Task: estimate the DFT (PBEsol) result for LaAs (P63/mmc) (started as NiAs type).
Answer: density 6.024 g/cc, average nearest-neighbour interatomic distance 3.093 angstrom, lattice parameter a 4.258 angstrom, cell length c 7.506 angstrom and shortest La nearest-neighbor distance 3.093 angstrom

Task: estimate the DFT (PBEsol) result for tetragonal ZnCoSn₂S₄ (P4/mmm, #123).
Answer: density 4.376 g/cc, average nearest-neighbour interatomic distance 2.341 angstrom, lattice parameter a 4.422 angstrom, cell length c 9.510 angstrom and average distance from the Sn site to its 8 nearest neighbors 3.046 angstrom

Q: What does DFT (PBEsol) give for α-W2C (P-3m1)?
A: The density is 17.04 g/cc, the average nearest-neighbour interatomic distance is 2.113 angstrom, the lattice parameter a is 3.032 angstrom, the cell length c is 4.649 angstrom and the average distance from the W site to its 3 nearest neighbors is 2.113 angstrom.
In experiments on W2C (P-3m1), the density is 17.34 g/cm³ (Mo2C type, x-ray) and a = 3.001, c = 4.728 Å (α, C6 type, at 33.3 at.% C).

Q: What does r2SCAN meta-GGA give for cubic V₂AlO₄ (initial structure: Imma) (remark: not the ground state)?
A: The density is 4.494 g/cc, the average nearest-neighbour interatomic distance is 1.871 angstrom and the lattice parameter a is 8.292 angstrom.
In the lab, it shows a = 8.192 Å (diffraction).

Q: What does DFT-LDA give for cubic ZrSnO₃ (Pm3̄m, #221)?
A: The density is 6.228 g/cc, the average nearest-neighbour interatomic distance is 2.218 angstrom, the lattice parameter a is 4.097 angstrom and the average distance from the Sn site to its 12 nearest neighbors is 2.897 angstrom.

Task: estimate the DFT (PBEsol) result for orthorhombic Ir₂GeSi (Pmn2₁, #31).
Answer: density 13.66 g/cc, average nearest-neighbour interatomic distance 2.448 angstrom, lattice parameter a 3.400 angstrom, b 5.562 angstrom, cell length c 6.239 angstrom and average distance from the Ir site to its 10 nearest neighbors 2.677 angstrom

Task: estimate the DFT (PBEsol) result for tetragonal Ti₂SrBaO₆ (P4mm, #99).
Answer: density 5.628 g/cc, average nearest-neighbour interatomic distance 2.086 angstrom, lattice parameter a 5.568 angstrom, cell length c 3.966 angstrom and average distance from the Ba site to its 8 nearest neighbors 2.782 angstrom

Task: estimate the DFT (PBEsol) result for orthorhombic PtRuMn₂Sb₂ (Pmn2₁, #31).
Answer: density 10.61 g/cc, average nearest-neighbour interatomic distance 2.598 angstrom, lattice parameter a 3.862 angstrom, b 6.689 angstrom, cell length c 7.869 angstrom and average distance from the Sb site to its 9 nearest neighbors 2.774 angstrom

Q: What does PBE+D3(BJ) give for hexagonal FeSe₂ (P6₃/mmc, #194)?
A: The density is 6.497 g/cc, the average nearest-neighbour interatomic distance is 2.408 angstrom, the lattice parameter a is 3.268 angstrom, the cell length c is 11.82 angstrom and the shortest Fe nearest-neighbor distance is 2.408 angstrom.
Measurements on FeSe2 (ferroselite, Pnnm) find a density of 7.2 g/cm³ (directly measured, natural mineral).

Q: What does DFT (PBE) give for orthorhombic ZrHfO₄ (Pmn2₁, #31)?
A: The density is 7.125 g/cc, the average nearest-neighbour interatomic distance is 2.107 angstrom, the lattice parameter a is 3.251 angstrom, the b is 9.785 angstrom, the cell length c is 4.890 angstrom and the average distance from the Zr site to its 6 nearest neighbors is 2.115 angstrom.

Task: estimate the DFT (PBE) result for tetragonal TaBiCa₂O₆ (P4/mmm, #123).
Answer: density 6.186 g/cc, average nearest-neighbour interatomic distance 2.232 angstrom, lattice parameter a 4.236 angstrom, cell length c 8.467 angstrom and average distance from the Ca site to its 12 nearest neighbors 2.998 angstrom

Task: estimate the DFT (PBEsol) result for rhombohedral GaInAs₂ (R3̄m, #166).
Answer: density 6.738 g/cc, average nearest-neighbour interatomic distance 2.702 angstrom, lattice parameter a 3.881 angstrom, cell length c 18.96 angstrom and average distance from the As site to its 6 nearest neighbors 2.744 angstrom

Task: estimate the DFT (PBEsol) result for HfMnB (P-62m).
Answer: density 11.31 g/cc, average nearest-neighbour interatomic distance 2.336 angstrom, lattice parameter a 6.162 angstrom, cell length c 3.273 angstrom and average distance from the Mn site to its 12 nearest neighbors 2.554 angstrom

Q: What does DFT (PBE) give for hexagonal Cd₂SSe (P6₃mc, #186)?
A: The density is 4.994 g/cc, the average nearest-neighbour interatomic distance is 2.599 angstrom, the lattice parameter a is 4.290 angstrom and the average distance from the Cd site to its 4 nearest neighbors is 2.628 angstrom.

Q: What does DFT (PBE) give for PbSi9 (I-4)?
A: The density is 3.474 g/cc, the average nearest-neighbour interatomic distance is 2.397 angstrom, the lattice parameter a is 8.851 angstrom, the cell length c is 5.612 angstrom and the average distance from the Pb site to its 4 nearest neighbors is 2.653 angstrom.

Task: estimate the r2SCAN meta-GGA result for CdS (P63mc).
Answer: density 4.711 g/cc, average nearest-neighbour interatomic distance 2.547 angstrom, lattice parameter a 4.162 angstrom, cell length c 27.16 angstrom and average distance from the Cd site to its 4 nearest neighbors 2.548 angstrom
As measured, CdS (phase not stated) has a density of 4.82 g/cm³ (single crystal, hexagonal, class 6mm).